Q: What does GGA-PBE give for Pd3Co3GeSi2 (P-6) (no spin)?
A: The average volume per atom is 13.0 Å^3/atom.

Q: What does r2SCAN meta-GGA give for Ti2SiO6 (C2) (-3% uniaxial strain parallel to [001])?
A: The hole effective mass (harmonic mean over directions) is 2.071 m_0.

Task: estimate the MACE-MPA-0 (machine-learned potential) result for the cadmium gallium tin oxide Cd3Ga2SnO8 (Cm).
Answer: formation energy per atom -1.59 eV atom⁻¹

Task: estimate the r2SCAN meta-GGA result for monoclinic TaLaO4 (P21/c) (+1% uniaxial strain parallel to [010]).
Answer: longest O–X distance (X = first-shell neighbor) 2.054 angstrom and average lateral strain -0.297 %

Q: What does GGA-PBE give for Si2HfMo2N5 (R3m) (remark: doubtful: it includes the strain energy of another functional's geometry)?
A: The formation energy per atom is -0.45 eV atom⁻¹.

Task: estimate the GGA-PBEsol result for layered perovskite MoSr2O4.
Answer: average volume per atom 13.8 Å^3/atom

Task: estimate the optB88-vdW result for Cd4SSeTe2 (Pm).
Answer: average volume per atom 32.2 Å^3/atom

Q: What does r2SCAN meta-GGA give for Hf3N2O3 (Cmcm) (-2.25% uniaxial strain parallel to [100])?
A: The hole effective mass (harmonic mean over directions) is 0.874 m_0, the strain energy per atom is 5.386 meV per atom and the uniaxial stress (tension positive) is -5.440 GPa.

Task: estimate the GGA-PBEsol result for the calcium aluminum tin oxide CaAl2SnO6 (R32) (remark: doubtful).
Answer: hole effective mass (harmonic mean over directions) 1.919 m_0

When unstrained NbLiO3 (R-3) is measured, the highest zone-centre phonon is 738 cm⁻¹ (powder, Raman scattering).
Q: What does r2SCAN meta-GGA give for ferroelectric NbLiO3 (-1% uniaxial strain parallel to [1-100]) (remark: without LO-TO splitting)?
A: The highest Γ-point phonon frequency is 891 1/cm.

Experimentally, VBO3 (R-3c) has a = 4.573, c = 14.32 Å (diffraction).
Q: What does GGA-PBEsol give for calcite-type VBO3 (R-3c)?
A: The cell length a is 4.602 angstrom, the c-axis length is 14.38 angstrom, the density is 4.147 g/cm³ and the avg. NN distance rNN is 1.510 angstrom.

Q: What does PBEsol+SOC give for the thorium rhodium silicide ThRh2Si2 (I4/mmm) (+2.4% isotropic strain within the (100) plane)?
A: The D(E) averaged from about 0.2 eV below to about 0.2 eV above EF is 0.545 states/eV per atom.

When HgSe (F-43m) is measured, the volume is 28.15 Å³/atom (diffraction).
Q: What does DFT-LDA give for the mercury selenide HgSe (P3221)?
A: The average volume per atom is 24.3 Å^3/atom.

Task: estimate the GGA-PBEsol result for the Mg-Pd-Zn compound Mg2PdZn (P4/mmm) (-1% uniaxial strain parallel to [110]).
Answer: average lateral strain 0.251 %

Task: estimate the GGA-PBE result for the mercury zinc telluride Hg2ZnTe3 (C2).
Answer: formation energy per atom -0.18 eV atom⁻¹

Q: What does GGA-PBE give for the magnesium hafnium zirconium silicide Mg2HfZrSi2 (P-3m1)?
A: The formation energy per atom is -0.23 eV atom⁻¹.

Q: What does DFT-LDA give for the palladium silicide PdSi (Pm-3m)?
A: The D(E) averaged from about 0.2 eV below to about 0.2 eV above EF is 0.327 states/eV per atom, the mean Fermi speed is 9.216 10⁵ m/s and the ΔE relative to P213 is 107.9 meV per atom.

Q: What does SevenNet-0 (machine-learned potential) give for TiMoC (R3m)?
A: The formation energy per atom is -0.54 eV atom⁻¹.

Q: What does GGA-PBEsol give for KMnP (P4/nmm) (remark: not the ground state)?
A: The net magnetization is 0.55 Bohr magnetons per atom.

Q: What does GGA-PBE give for Si5C3 (P-43m) (remark: without LO-TO splitting)?
A: The highest Γ-point phonon frequency is 647 1/cm.

Task: estimate the PET-OMat-S (machine-learned potential) result for Al2GaInSc8N12 (P-1) (-3% isotropic strain within the (001) plane).
Answer: strain energy per atom 30.57 meV per atom and average in-plane stress (tensile positive) -15.51 GPa

Task: estimate the HSE06@PBE result for zinc-blende GeC (F-43m).
Answer: computed band gap Eg 2.41 eV

In experiments on GaP0.2As0.8 (alloy, F-43m), the band gap is 1.65 eV (300 K, direct, electroreflectance).
Task: estimate the HSE06@PBE result for ordered GaP0.2As0.8 (I-4).
Answer: computed band gap Eg 1.77 eV

Task: estimate the GLLB-SC result for Al3B5N8 (Cm) (-1% uniaxial strain parallel to [100]).
Answer: hole effective mass (harmonic mean over directions) 0.736 m_0